- KTi2CP (space group P4mm), (110) in-plane biaxial strain of -0.75%: GGA-PBEsol lowest zone-center optical phonon frequency (negative if imaginary) 86.14 cm^-1
- C3Si5 (space group P3m1): GGA-PBE formation enthalpy 0.11 eV per atom
- D019 Mg3Al: PET-OMAD-S (machine-learned potential) formation enthalpy 0.01 eV per atom
- Al8P3As5 (space group Pm), -1.2% uniaxial strain along [001]: PET-OMat-S (machine-learned potential) strain-induced change in total energy 1.286 meV/atom, stress along the uniaxial loading direction (positive for tension) -1.526 GPa
- GeSiO4 (space group P21), -1.6% biaxial strain in the (001) plane: HSE06@PBE theoretical smallest direct gap 6.122 eV
- CsNaGe2Br6 (space group Pm): GGA-PBEsol theoretical energy band gap 2.63 eV
- NaPt2S3 (space group R-3m): MACE-MPA-0 (machine-learned potential) isotropic shear modulus μ (Hill approximation) 12.69 GPa, VRH Young's modulus 34.48 GPa, elastic stiffness constant C11 95.82 GPa, elastic stiffness constant C12 37.61 GPa, elastic stiffness constant C13 26.15 GPa, elastic stiffness constant C33 38.48 GPa
- Ga8N5P3 (space group P3m1): SCAN density of states within about 0.4 eV of the Fermi energy 0.255 states/eV per atom
- BiSbTe3, freestanding sheet: PBE+rVV10L theoretical smallest direct gap 1.040 eV
- zinc-blende CdTe (space group F-43m), -3% biaxial strain in the (001) plane: PW91 cell volume per atom 35.8 Å³/atom; vs measured: unstrained CdTe (F-43m): volume = 34.01 Å³/atom (diffraction)
- ordered ZnSe0.5Te0.5 (space group P3m1): GGA-PBE formation enthalpy -0.55 eV per atom
- BaLaBiCl8 (space group C2): vdW-DF-C09 (remark: doubtful) electron band mass 1.05 m_0
- SnSe2 (space group P42/mnm): PET-OMAD-S+D3(BJ) (machine-learned potential) lowest zone-center optical phonon frequency (negative if imaginary) -69.89 cm^-1
- CsYHgSe3 (space group Cmcm), (001) in-plane biaxial strain of +1%: HSE06@PBE theoretical energy band gap 2.29 eV; vs measured: unstrained CsYHgSe3 (orthorhombic, Cmcm): optical gap = 2.54 eV (single crystal, (001) face)
- MnP-type PtGe, (001) in-plane biaxial strain of -0.8%: r²SCAN first-shell Ge bond distance (max.) 2.664 angstrom, out-of-plane strain normal to (001) 0.864 %
- Sc4Ir7Co (space group C2/m), +0.8% [001] uniaxial strain: GGA-PBEsol theoretical energy band gap 0.00 eV